PBEsol run on Ta3Nb4N7 (No. 12) finished: a-axis lattice constant = 13.39 Å, unit-cell parameter b = 3.091 Å, lattice parameter c = 7.678 Å, calculated density = 11.42 g/cm^3, ⟨dNN⟩ = 2.164 Å, lattice angle β of the conventional cell = 112.1 degrees
PET-OMat-S (machine-learned potential) run on CoCu5Sn6 (No. 164), -1% uniaxial strain along [1-100] finished: strain energy Es = 0.397 meV atom⁻¹, σ (uniaxial, tension positive) = -0.668 GPa
PBE run on AgCu2Co (No. 187), on the lattice of AgCu2Al finished: calculated band-gap energy = 0.00 eV
PBEsol+SOC run on MoReS4, freestanding sheet finished: electron work function = 4.48 eV
r2SCAN run on Rh2NiAgAl12 (I4/mmm), at 4 GPa finished: calculated band-gap energy = 0.00 eV
PBE run on PbSi4C5 (No. 160), -1.2% biaxial strain in the (0001) plane finished: a-axis lattice constant = 3.179 Å, lattice parameter c = 40.12 Å, calculated density = 5.385 g/cm^3, ⟨dNN⟩ = 1.910 Å, shortest C–neighbor distance in the first coordination shell = 1.833 Å, maximum first-shell C–neighbour separation r_max = 1.940 Å
GFN1-xTB (tight binding) run on InP (No. 166) finished: ΔE relative to the ZB phase = 64.93 meV atom⁻¹
GFN1-xTB (tight binding) run on BN (No. 42), +1.2% biaxial strain in the (010) plane finished: calculated smallest valence-to-conduction band gap at the same k-point = 3.762 eV [measured: BN (hexagonal (h-BN), P63/mmc): smallest direct gap = 6.4 eV (film, 300 K, photocurrent spectroscopy)]
LDA run on FePS3 (No. 12) finished: magnetic moment = 0.80 μ_B/atom
PBE run on WMo (No. 166), at 9 GPa finished: mean atomic volume = 15.9 Å³/atom
PBE run on Pb4Sn2S4TeSe (Amm2), +0.5% biaxial strain in the (001) plane finished: hole eff. mass (directional harmonic avg.) = 0.735 m_0, strain energy Es = 0.315 meV atom⁻¹, avg. in-plane stress (+ = tension) = 0.339 GPa
PBEsol run on TaW4C5 (No. 187) finished: enthalpy of formation = -0.24 eV/atom
rigid-ion Morse (force field) run on Ti2SiGeO8 (No. 44) (remark: without LO-TO splitting) finished: highest phonon wavenumber at q = 0 (without LO–TO splitting) = 957 cm^-1
PBE run on InSc2AlN4 (No. 156) finished: calculated band-gap energy = 1.91 eV
PBE run on CO2 (C2/c) finished: ⟨d⟩ from the C site to its 4 NNs = 1.398 Å
PBEsol run on GeTi3O8 (No. 71) finished: calculated density = 4.680 g/cm^3, ⟨dNN⟩ = 1.922 Å, a-axis lattice constant = 5.881 Å, unit-cell parameter b = 6.439 Å, lattice parameter c = 6.451 Å, ⟨d⟩ from the Ti site to its 6 NNs = 1.956 Å
PBEsol run on CuBi2S4, freestanding sheet, on the lattice of MnBi2S4 finished: electron work function = 5.77 eV
SevenNet-l3i5+D3(BJ) (machine-learned potential) run on Cu2InAlS4 (No. 82) finished: enthalpy of formation = -0.71 eV/atom
HSE06 run on beta-SiC finished: calculated smallest valence-to-conduction band gap at the same k-point = 5.776 eV [measured: smallest direct gap = 5.8 eV (3C, X5v-X1c critical point transition, assigned with band calculation, reflectivity)]
PBEsol run on MnTiO3 (No. 161) finished: enthalpy of formation = -2.46 eV/atom [measured: MnTiO3 (pyrophanite, R-3): formation enthalpy = -1350.7 kJ/mol (298 K)]
PBE run on rock-salt BaS (Fm-3m), +0.5% biaxial strain in the (001) plane finished: hole eff. mass (directional harmonic avg.) = 0.589 m_0
PBEsol run on Ga7P4Sb3 (No. 8), Cm order with 48% unlike pairs (remark: doubtful: it includes the strain energy of another functional's geometry) finished: enthalpy of formation = -0.23 eV/atom
SevenNet-l3i5 (machine-learned potential) run on 2H-AgAlO2 finished: mean atomic volume = 11.4 Å³/atom [measured: volume = 11.09 Å³/atom (diffraction)]
r2SCAN run on BiSbO2S2 (Cmmm) (remark: doubtful) finished: average DOS within approximately ±0.2 eV of the Fermi level = 0.142 states/eV per atom